Simulation summary

optB88-vdW predicts that trigonal WSi2C3 (space group P3m1) has a density of states within about 0.2 eV of the Fermi energy of 0.276 states/eV per atom.
HSE gives tetragonal Nb3P2 (space group P4/mbm) a density of states within about 0.2 eV of the Fermi energy of 0.512 states/eV per atom.
SG4 predicts that cubic Sn2V6O (space group Fm-3m) has a density of states within about 0.2 eV of the Fermi energy of 1.489 states/eV per atom.
HSE gives tetragonal Al3GaRh4 (space group P4/mmm) a density of states within about 0.2 eV of the Fermi energy of 0.203 states/eV per atom.
HISS predicts that ScPt2Zn3 (space group P6/mmm) (+0.5% biaxial strain in the (0001) plane) has a density of states within about 0.2 eV of the Fermi energy of 0.483 states/eV per atom, an energy difference ΔE with respect to the unstrained lattice of 0.452 meV atom⁻¹ and a mean in-plane stress (negative in compression) of 1.025 GPa.
LDA gives tetragonal Pb3CGe2 (space group I-4m2) a density of states within about 0.2 eV of the Fermi energy of 0.295 states/eV per atom, a Hill shear modulus of 28.88 GPa, an E_VRH of 74.57 GPa, an elastic stiffness constant C11 of 97.59 GPa, an elastic stiffness constant C12 of 38.29 GPa and an elastic stiffness constant C13 of 44.37 GPa.
r²SCAN gives rhombohedral Mo (molybdenum) (space group R-3m) a density of states within about 0.2 eV of the Fermi energy of 1.185 states/eV per atom, a mean Fermi velocity ⟨vF⟩ of 4.648 10⁵ m/s, an orientationally averaged unscreened plasma frequency of 7.416 eV, an in-plane Drude plasma frequency of 7.758 eV, a c-axis Drude plasma frequency of 6.680 eV and a direction-averaged resistivity scaling figure of merit (ρ0λ) of 5.018 10⁻¹⁶ Ω m². Experiment gives Mo (Im-3m) a plasma energy of 5.78 eV (from infrared Drude fit, optical), a plasma energy of 7.5 eV and a product of resistivity and mean free path of 7.7 10⁻¹⁶ Ω m² (film, 295 K, by Fuchs' model, Fuchs-Sondheimer fit of resistivity against thickness).
r²SCAN predicts that orthorhombic GaMo (space group Cmcm) has a density of states within about 0.2 eV of the Fermi energy of 0.780 states/eV per atom and a mean Fermi velocity ⟨vF⟩ of 3.694 10⁵ m/s.
WC predicts that tetragonal ZnAuSrSi2 (space group I-4m2) has a density of states within about 0.2 eV of the Fermi energy of 0.229 states/eV per atom.
LDA gives hexagonal CoRuTa (space group P63/mmc) a density of states within about 0.2 eV of the Fermi energy of 0.658 states/eV per atom.
SOGGA gives tetragonal Al2Nb3 (space group P4/mbm) a density of states within about 0.2 eV of the Fermi energy of 0.392 states/eV per atom.
HSE12s predicts that orthorhombic RuMo2Ti (space group Immm) (on the lattice of TiV2Ru) has a density of states within about 0.2 eV of the Fermi energy of 0.464 states/eV per atom and a mean Fermi velocity ⟨vF⟩ of 7.457 10⁵ m/s.
HSE predicts that HfTaNbC3 (space group P3m1) (+1.2% biaxial strain in the (11-20) plane) has a density of states within about 0.2 eV of the Fermi energy of 0.224 states/eV per atom.
LAK gives orthorhombic Rh2SrB2 (space group Fddd) a density of states within about 0.2 eV of the Fermi energy of 0.179 states/eV per atom.
GGA-PBEsol predicts that LaPt4Al3 (space group R-3m) (+2.25% biaxial strain in the (11-20) plane) has a density of states within about 0.2 eV of the Fermi energy of 0.282 states/eV per atom, an energy difference ΔE with respect to the unstrained lattice of 10.96 meV atom⁻¹ and a mean in-plane stress (negative in compression) of 4.340 GPa.
r²SCAN predicts that hexagonal VTiB4 (space group P6/mmm) has a density of states within about 0.2 eV of the Fermi energy of 0.307 states/eV per atom, an orientationally averaged unscreened plasma frequency of 5.660 eV, an in-plane Drude plasma frequency of 5.805 eV, a c-axis Drude plasma frequency of 5.359 eV, a direction-averaged resistivity scaling figure of merit (ρ0λ) of 8.936 10⁻¹⁶ Ω m² and a ρλ perpendicular to the c-axis of 8.341 10⁻¹⁶ Ω m².
BLYP predicts that Al4N2PSb (space group Pm) (+1.5% uniaxial strain along [001], other dimensions held) has a density of states within about 0.2 eV of the Fermi energy of 0.120 states/eV per atom, an energy difference ΔE with respect to the unstrained lattice of 1.581 meV atom⁻¹ and a uniaxial stress σ (positive in tension) of 2.120 GPa.
LDA+SOC predicts that MnAg2AuS4 (space group I-42m) (-0.5% biaxial strain in the (001) plane) has a density of states within about 0.2 eV of the Fermi energy of 0.490 states/eV per atom, a largest atomic spin magnetic moment of 2.251 μ_B and a max. abs. orbital moment on a single atom of 0.054 μ_B.
LDA gives rhombohedral Sn2Si7C (space group R3m) (-1.5% biaxial strain in the (0001) plane) a density of states within about 0.2 eV of the Fermi energy of 0.117 states/eV per atom, an energy difference ΔE with respect to the unstrained lattice of 5.142 meV atom⁻¹ and a mean in-plane stress (negative in compression) of -2.799 GPa.
BEEF-vdW predicts that hexagonal VZrTaN3 (space group P-6) has a density of states within about 0.2 eV of the Fermi energy of 0.389 states/eV per atom.
GGA-PBEsol predicts that orthorhombic Sn4SiGe3 (space group Pmm2) (+2.25% shear strain between [001] and [100]) has a density of states within about 0.2 eV of the Fermi energy of 0.131 states/eV per atom, an energy difference ΔE with respect to the unstrained lattice of 1.449 meV atom⁻¹ and a shearing stress (τ) of 0.752 GPa.
HSE predicts that orthorhombic LuO3 (space group Cmcm) (+2% biaxial strain in the (001) plane) has a density of states within about 0.2 eV of the Fermi energy of 0.303 states/eV per atom, an energy difference ΔE with respect to the unstrained lattice of 4.866 meV atom⁻¹ and a mean in-plane stress (negative in compression) of 3.312 GPa.
HSE predicts that trigonal NiPtSi (space group P3m1) (+3.6% uniaxial strain along [1-100], other dimensions held) has a density of states within about 0.2 eV of the Fermi energy of 0.306 states/eV per atom, an energy difference ΔE with respect to the unstrained lattice of 15.40 meV atom⁻¹ and a uniaxial stress σ (positive in tension) of 9.579 GPa.
r²SCAN+rVV10 gives cubic perovskite SrFeO3 (space group Pm-3m) (+3% biaxial strain in the (110) plane) a density of states within about 0.2 eV of the Fermi energy of 0.146 states/eV per atom, a spin polarisation in the vicinity of the Fermi level of 38.59 % and a largest atomic spin magnetic moment of 3.437 μ_B. Experiment gives unstrained SrFeO3 (perovskite, Pm-3m) an ordered moment of 2.7 μB (for Fe, 77 K, helical spin structure).